## W3Ti4MoSi8 (Pm), +1.6% biaxial strain in the (010) plane
r²SCAN results
lattice constant a: 6.142 Å
lattice constant b: 3.848 Å
lattice constant c: 9.832 Å
density: 7.599 g/cm³
mean distance to the nearest neighbour: 2.499 Å
shortest distance from W to its first shell of neighbours: 2.512 Å

## ordered NiSi0.75Ge0.25 (Pm, #6), ε_biax = -1.2% in the (010) plane
GGA-PBE results
remark: doubtful
energy relative to the unstrained cell: 1.750 meV/atom

## HfNb4C2N3 (R-3m, #166)
PET-MAD-S 1.6 (machine-learned potential) results
bulk modulus: 253 GPa

## NaScW2O8 (I-4, #82)
PET-MAD-S 1.6 (machine-learned potential) results
shear modulus (Hill average): 29.45 GPa
Young's modulus (Hill average): 80.31 GPa
elastic constant C11: 179.4 GPa
elastic constant C12: 73.95 GPa
elastic constant C13: 60.16 GPa
elastic constant C33: 144.6 GPa

## MnPTe3 (C2, #5)
rev-vdW-DF2 results
mean distance from the Te site to its first shell of neighbours: 2.565 Å

## In5AlN6 (R3, #146)
GGA-PBEsol results
remark: doubtful: the gap is so narrow that the bands may be inverted
mean electron effective mass: 0.04 electron masses

## 15R-SiC
mBJ results
hole mass (harmonic mean over directions): 0.616 m_e
experiment: SiC (4H, P63mc): hole mass 1 m_e (density-of-states)

## SrLaInO4 (I4mm)
GGA-PBEsol results
remark: without LO-TO splitting
highest zone-center phonon frequency: 704 cm⁻¹

## t-Te
r2SCAN+D4 results
remark: without LO-TO splitting
highest zone-center phonon frequency: 139 cm⁻¹
experiment: highest zone-centre phonon 142 cm⁻¹ (crystalline tellurium, Raman scattering)

## Ag3Sn4 (Amm2), on the lattice of Ag3In4
GGA-PBEsol results
density of states within about 0.2 eV of the Fermi level: 0.418 states/eV per atom

## ice VIII (H2O), ε_biax = -1% in the (001) plane
revPBE+D3 results
energy relative to the unstrained cell: 0.278 meV/atom
mean in-plane stress, positive in tension: -0.812 GPa

## AuBe (P213)
TPSS results
formation energy: -0.14 eV per atom

## Ca6AuAl (C2/m)
WC results
calculated band gap: 0.00 eV

## SnS (Pnma)
HSE results
calculated band gap: 1.06 eV
experiment: band gap 1.08 eV (300 K, optical absorption)

## Au2In (P63/mmc)
PW91 results
remark: doubtful: it includes the strain energy of another functional's geometry
formation energy: -0.07 eV per atom

## MgZnGe2O6 (R3, #146), cell parameters taken from MgZnSn2O6
GGA-PBEsol results
bulk modulus: 26 GPa

## alpha-NiS, ε_biax = -1.2% in the (11-20) plane
GGA-PBE results
density of states within about 0.2 eV of the Fermi level: 0.615 states/eV per atom

## ordered AlAs0.5Sb0.5 (R3m, #160)
HSE06@PBE results
calculated band gap: 0.95 eV

## Ni2InBi (P4mm, #99), at a pressure of 8 GPa
GGA-PBEsol results
volume: 16.2 Å³ per atom

## VCo2Si6 (P-3m1, #164)
MACE-MPA-0 (machine-learned potential) results
remark: without LO-TO splitting
highest zone-center phonon frequency: 370 cm⁻¹

## Nb2WRuO8 (Cmm2, #35), ε_biax = +2% in the (001) plane
PET-OMat-S (machine-learned potential) results
volume: 12.1 Å³ per atom

## TiTe2, two-dimensional structure
GGA-PBEsol results
density of states within about 0.2 eV of the Fermi level: 0.482 states/eV per atom

## wurtzite GaSb (P63mc)
PET-MAD-S 1.6+D3(BJ) (machine-learned potential) results
shear modulus (Hill average): 31.44 GPa
Young's modulus (Hill average): 78.44 GPa
elastic constant C11: 97.40 GPa
elastic constant C12: 35.09 GPa
elastic constant C13: 21.31 GPa
elastic constant C33: 115.9 GPa
experiment: GaSb (F-43m): shear modulus 34.2 GPa (isotropic average of measured elastic constants); GaSb (cubic, F-43m): Young's modulus 76 GPa (298 K)

## Ta5N6 (P63/mcm), +2% biaxial strain in the (0001) plane
GGA-PBEsol results
remark: doubtful
density of states within about 0.4 eV of the Fermi level: 0.285 states/eV per atom